First-principles data

crystal	symmetry	measured	method	remark	result
Y$_{2}$CuSi	Amm2	-	r2SCAN+rVV10	the magnetic order is undecided	maximum local moment m$_{max}$ 0.07 μB; magnetization 0.05 T; absolute DOS spin polarization at E$_{F}$ 39 %; min(E$_{non}$-FM) − E$_{FM}$ 1 meV per magnetic atom
CrIrO$_{4}$	Cmmm	-	r2SCAN	the magnetic order is undecided	maximum local moment m$_{max}$ 2.02 μB; magnetization 0.27 T; absolute DOS spin polarization at E$_{F}$ 12 %; min(E$_{non}$-FM) − E$_{FM}$ 3 meV per magnetic atom
LaMnNi$_{4}$	P$\bar{6}$m2	LaMnNi4 (alloy, P6/mmm): ordered moment 3.25 μB (for Mn, 30 K, neutron powder diffraction)	r2SCAN	-	maximum local moment m$_{max}$ 3.57 μB; magnetization 0.66 T; absolute DOS spin polarization at E$_{F}$ 56 %; min(E$_{non}$-FM) − E$_{FM}$ 81 meV per magnetic atom
Sc$_{2}$Se	Pnma	-	r2SCAN	the magnetic order is undecided	maximum local moment m$_{max}$ 0.09 μB; magnetization 0.05 T; absolute DOS spin polarization at E$_{F}$ 13 %; min(E$_{non}$-FM) − E$_{FM}$ 0.0 meV per magnetic atom
Ti$_{2}$VPt$_{5}$	Ibam	-	r2SCAN	-	maximum local moment m$_{max}$ 1.54 μB; magnetization 0.00 T; absolute DOS spin polarization at E$_{F}$ 0.00 %; min(E$_{non}$-FM) − E$_{FM}$ -21 meV per magnetic atom
La$_{6}$Sn$_{3}$O$_{2}$	Cmmm	-	r2SCAN	the magnetic order is undecided	maximum local moment m$_{max}$ 0.13 μB; magnetization 0.10 T; absolute DOS spin polarization at E$_{F}$ 42 %
Ba$_{4}$Fe$_{4}$O$_{11}$	P1	-	r2SCAN	-	maximum local moment m$_{max}$ 3.68 μB; magnetization 0.00 T; min(E$_{non}$-FM) − E$_{FM}$ -163 meV per magnetic atom
U$_{3}$Co$_{2}$Ni$_{4}$	P$\bar{1}$	-	r2SCAN	the magnetic order is undecided	maximum local moment m$_{max}$ 1.83 μB; magnetization 0.42 T; absolute DOS spin polarization at E$_{F}$ 47 %
TcBe$_{16}$Sn$_{8}$Ge$_{7}$As$_{32}$	P$\bar{4}$	-	r2SCAN	the magnetic order is undecided	maximum local moment m$_{max}$ 0.69 μB; magnetization 0.01 T; min(E$_{non}$-FM) − E$_{FM}$ -1 meV per magnetic atom
K$_{24}$Ag$_{7}$LaF$_{48}$	P$\bar{1}$	-	r2SCAN	the magnetic order is undecided	maximum local moment m$_{max}$ 0.95 μB; magnetization 0.05 T; min(E$_{non}$-FM) − E$_{FM}$ -1 meV per magnetic atom
Ti5Co6Cu	P-3m1	-	r2SCAN	-	maximum local moment m$_{max}$ 1.30 μB; magnetization 0.25 T; absolute DOS spin polarization at E$_{F}$ 60 %; min(E$_{non}$-FM) − E$_{FM}$ 32 meV per magnetic atom
Li$_{3}$UO$_{4}$	I4/mmm	-	r2SCAN	-	maximum local moment m$_{max}$ 0.83 μB; magnetization 0.00 T; min(E$_{non}$-FM) − E$_{FM}$ -5 meV per magnetic atom
Hf$_{6}$In$_{2}$N	P$\bar{3}$m1	-	r2SCAN	the magnetic order is undecided	maximum local moment m$_{max}$ 0.07 μB; magnetization 0.08 T; absolute DOS spin polarization at E$_{F}$ 30 %; min(E$_{non}$-FM) − E$_{FM}$ 2 meV per magnetic atom
Ni$_{3}$O$_{2}$(BO$_{3}$)	Pbam	-	r2SCAN	the magnetic order is undecided	maximum local moment m$_{max}$ 1.69 μB; magnetization 0.43 T; absolute DOS spin polarization at E$_{F}$ 100 %; min(E$_{non}$-FM) − E$_{FM}$ -14 meV per magnetic atom
Y$_{16}$WMo$_{15}$O$_{48}$	P$\bar{1}$	-	r2SCAN+U	-	maximum local moment m$_{max}$ 1.67 μB; magnetization 0.00 T; min(E$_{non}$-FM) − E$_{FM}$ -61 meV per magnetic atom
Ce$_{3}$Cr$_{2}$N$_{6}$	I4/mmm	-	r2SCAN	-	maximum local moment m$_{max}$ 1.63 μB; magnetization 0.00 T; absolute DOS spin polarization at E$_{F}$ 0.00 %; min(E$_{non}$-FM) − E$_{FM}$ -5 meV per magnetic atom
PtSc7B24O48	P1	-	r2SCAN	the magnetic order is undecided	maximum local moment m$_{max}$ 0.49 μB; magnetization 0.01 T; min(E$_{non}$-FM) − E$_{FM}$ 0.0 meV per magnetic atom
CoPdGe$_{2}$	Pmc2$_{1}$	-	r2SCAN	-	maximum local moment m$_{max}$ 0.66 μB; magnetization 0.00 T; absolute DOS spin polarization at E$_{F}$ 0.00 %; min(E$_{non}$-FM) − E$_{FM}$ -9 meV per magnetic atom
MnFe6Si	Cmmm	-	r2SCAN	-	maximum local moment m$_{max}$ 3.74 μB; magnetization 1.24 T; absolute DOS spin polarization at E$_{F}$ 40 %; min(E$_{non}$-FM) − E$_{FM}$ -19 meV per magnetic atom
In$_{3}$MoO$_{7}$	P2$_{1}$	-	r2SCAN+U	the magnetic order is undecided	maximum local moment m$_{max}$ 0.48 μB; magnetization 0.09 T
Ce-Pd-Zn compound CePd₂Zn₉	I4₁/amd	-	r2SCAN	the magnetic order is undecided	maximum local moment m$_{max}$ 0.99 μB; magnetization 0.00 T; absolute DOS spin polarization at E$_{F}$ 0.00 %; min(E$_{non}$-FM) − E$_{FM}$ -1 meV per magnetic atom
Magnéli phase V$_{6}$O$_{11}$	-	-	HSE06	-	maximum local moment m$_{max}$ 1.47 μB; magnetization 0.55 T; min(E$_{non}$-FM) − E$_{FM}$ 3 meV per magnetic atom
Sr$_{2}$Pb$_{2}$CuFeO$_{6}$	Pmc2$_{1}$	-	r2SCAN+U	-	maximum local moment m$_{max}$ 3.86 μB; magnetization 0.00 T; min(E$_{non}$-FM) − E$_{FM}$ -216 meV per magnetic atom
Fe$_{8}$Al	R$\bar{3}$	-	r2SCAN	-	maximum local moment m$_{max}$ 2.75 μB; magnetization 2.21 T; absolute DOS spin polarization at E$_{F}$ 32 %; min(E$_{non}$-FM) − E$_{FM}$ 250 meV per magnetic atom
Tc3Ni7	C2/m	-	r2SCAN	-	maximum local moment m$_{max}$ 1.15 μB; magnetization 0.00 T; absolute DOS spin polarization at E$_{F}$ 0.00 %; min(E$_{non}$-FM) − E$_{FM}$ -24 meV per magnetic atom
Mn2Fe3Al4	C2/m	-	r2SCAN	the magnetic order is undecided	maximum local moment m$_{max}$ 3.20 μB; magnetization 0.00 T; absolute DOS spin polarization at E$_{F}$ 0.00 %; min(E$_{non}$-FM) − E$_{FM}$ -3 meV per magnetic atom
Ti3Zn2Ga	Cmmm	-	r2SCAN	-	maximum local moment m$_{max}$ 0.82 μB; magnetization 0.00 T; absolute DOS spin polarization at E$_{F}$ 0.00 %; min(E$_{non}$-FM) − E$_{FM}$ -9 meV per magnetic atom
Bi$_{4}$RhGe$_{5}$O$_{18}$	P1	-	r2SCAN	the magnetic order is undecided	maximum local moment m$_{max}$ 0.44 μB; magnetization 0.03 T; min(E$_{non}$-FM) − E$_{FM}$ 0.0 meV per magnetic atom
Ti$_{3}$Pb	P6$_{3}$/mmc	-	r2SCAN	-	maximum local moment m$_{max}$ 1.07 μB; magnetization 0.00 T; absolute DOS spin polarization at E$_{F}$ 0.00 %; min(E$_{non}$-FM) − E$_{FM}$ -40 meV per magnetic atom
MgFeIr	Cmcm	-	r2SCAN	-	maximum local moment m$_{max}$ 2.92 μB; magnetization 0.00 T; absolute DOS spin polarization at E$_{F}$ 0.00 %; min(E$_{non}$-FM) − E$_{FM}$ -101 meV per magnetic atom
ZnRuO$_{4}$	P2/c	-	r2SCAN	-	maximum local moment m$_{max}$ 0.80 μB; magnetization 0.00 T; min(E$_{non}$-FM) − E$_{FM}$ -47 meV per magnetic atom
PbCuF$_{6}$	P$\bar{1}$	-	r2SCAN+rVV10	-	maximum local moment m$_{max}$ 0.80 μB; magnetization 0.11 T; min(E$_{non}$-FM) − E$_{FM}$ 1 meV per magnetic atom